Simulation summary

Within DFT-PBEsol, tetragonal Y$_{4}$LaMg$_{5}$ in P4/mmm (remark: doubtful: it includes the strain energy of another functional's geometry) is found to have an E$_{form}$ of -0.08 eV atom⁻¹.

rhombohedral Zr$_{2}$Hf$_{2}$C$_{3}$N in R3m was studied in DFT-PBEsol (remark: doubtful: it includes the strain energy of another functional's geometry), where its E$_{form}$ equals -1.26 eV atom⁻¹.

TaCSi in P3212 was studied in PET-OMat-S (machine-learned potential), where its E$_{form}$ equals 0.45 eV atom⁻¹.

Within rSCAN, monoclinic NbTaO$_{5}$ in Pm (remark: doubtful: it includes the strain energy of another functional's geometry) is found to have an E$_{form}$ of -3.00 eV atom⁻¹.

HfTiSi4 in Amm2 was studied in DFT-PBEsol, where its E$_{form}$ equals -0.66 eV atom⁻¹.

Within MACE-MPA-0 (machine-learned potential), orthorhombic ordered Rb$_{0.5}$Li$_{0.5}$TaO$_{3}$ in Pmm2 is found to have an E$_{form}$ of -2.76 eV atom⁻¹.

tetragonal MnHfSr$_{2}$O$_{6}$ in P4/mmm (initial space group P4/mmm) was studied in DFT-r2SCAN (remark: not the ground state; doubtful: it includes the strain energy of another functional's geometry), where its E$_{form}$ equals -3.13 eV atom⁻¹.

orthorhombic Mo$_{3}$NbTaAl in Cmm2 was studied in DFT (LDA), where its E$_{form}$ equals -0.11 eV atom⁻¹.

orthorhombic RuCu$_{2}$Ti$_{3}$ in Pmmn was studied in DFT (LDA), where its E$_{form}$ equals -0.19 eV atom⁻¹.

Within LAK, L12 PtFe3 in Pm-3m (remark: doubtful: it includes the strain energy of another functional's geometry) is found to have an E$_{form}$ of -0.18 eV atom⁻¹.

Within DFT-PBEsol, tetragonal Sn$_{2}$In$_{2}$Ag in I4mm is found to have an E$_{form}$ of 0.00 eV atom⁻¹.

Within DFT-PBEsol, cubic ScK$_{3}$Cl$_{6}$ in Fm$\bar{3}$m is found to have an E$_{form}$ of -2.04 eV atom⁻¹.

Within SevenNet-l3i5 (machine-learned potential), cubic NiIrSi in F$\bar{4}$3m is found to have an E$_{form}$ of 0.00 eV atom⁻¹.

monoclinic Zn$_{2}$ScKF$_{8}$ in Cm was studied in PET-MAD-S 1.6 (machine-learned potential), where its E$_{form}$ equals -3.16 eV atom⁻¹.

WNiSi4 in C2/m was studied in DFT-PBEsol (remark: doubtful: it includes the strain energy of another functional's geometry), where its E$_{form}$ equals -0.25 eV atom⁻¹.

hexagonal WTiHfC in P$\bar{6}$m2 was studied in vdW-DF2 (remark: doubtful: it includes the strain energy of another functional's geometry), where its E$_{form}$ equals -0.16 eV atom⁻¹.

Within RPBE, WSSe in R3m (remark: doubtful: it includes the strain energy of another functional's geometry) is found to have an E$_{form}$ of -0.57 eV atom⁻¹.

tetragonal ordered CuMnP$_{0.5}$As$_{0.5}$ in P4mm was studied in PET-OMat-S (machine-learned potential), where its E$_{form}$ equals -0.11 eV atom⁻¹.

monoclinic ordered GaP$_{0.25}$As$_{0.25}$Sb$_{0.5}$ in Pm was studied in PBE+D3, where its E$_{form}$ equals -0.25 eV atom⁻¹.

Within DFT (LDA), L12 Pt$_{3}$V (remark: doubtful: it includes the strain energy of another functional's geometry) is found to have an E$_{form}$ of -0.41 eV atom⁻¹. Measurements on Pt3V (I4/mmm) find a formation enthalpy of -110 kJ/mol (direct synthesis calorimetry at 1473 K).

hexagonal ordered Co$_{2}$In$_{0.5}$Ga$_{0.5}$ in P$\bar{6}$m2 was studied in DFT (LDA), where its E$_{form}$ equals 0.11 eV atom⁻¹.

cubic ordered NaI$_{0.75}$Cl$_{0.25}$ in Pm$\bar{3}$m was studied in PBE+D3 (remark: doubtful: it includes the strain energy of another functional's geometry), where its E$_{form}$ equals -1.64 eV atom⁻¹.

trigonal PtSn$_{2}$Se$_{6}$ in P$\bar{3}$m1 was studied in PW91 (remark: doubtful: it includes the strain energy of another functional's geometry), where its E$_{form}$ equals -0.32 eV atom⁻¹.

Within DFT-PBE, orthorhombic ordered Ba$_{0.5}$Sr$_{0.5}$Hf$_{0.5}$Ti$_{0.5}$O$_{3}$ in Pmm2 is found to have an E$_{form}$ of -3.19 eV atom⁻¹.

Within DFT-PBE, fluorite-type SrCl2 in Fm-3m is found to have an E$_{form}$ of -2.52 eV atom⁻¹. When SrCl2 (Fm-3m) is measured, the formation enthalpy is -828.9 kJ/mol (cubic, 298 K).

Within DFT (LDA), W3Ag in P2/m is found to have an E$_{form}$ of 0.44 eV atom⁻¹.

PtNiGeSi in Pm was studied in MACE-MPA-0 (machine-learned potential), where its E$_{form}$ equals -0.50 eV atom⁻¹.

Within DFT (LDA), tetragonal TlInSe$_{2}$ in I4/mcm is found to have an E$_{form}$ of -0.18 eV atom⁻¹.

rhombohedral Zn$_{2}$AuIrGe$_{2}$ in R3m was studied in DFT (LDA) (remark: doubtful: it includes the strain energy of another functional's geometry), where its E$_{form}$ equals -0.12 eV atom⁻¹.

Within SevenNet-0 (machine-learned potential), LaSi2TaO8 in I-4m2 is found to have an E$_{form}$ of -2.87 eV atom⁻¹.

TaWSSe3 in P3m1 was studied in DFT-PBE (remark: doubtful: it includes the strain energy of another functional's geometry), where its E$_{form}$ equals -0.73 eV atom⁻¹.

hexagonal PbSnFe$_{2}$ in P$\bar{6}$m2 was studied in DFT-PBE (remark: doubtful: it includes the strain energy of another functional's geometry), where its E$_{form}$ equals 0.18 eV atom⁻¹.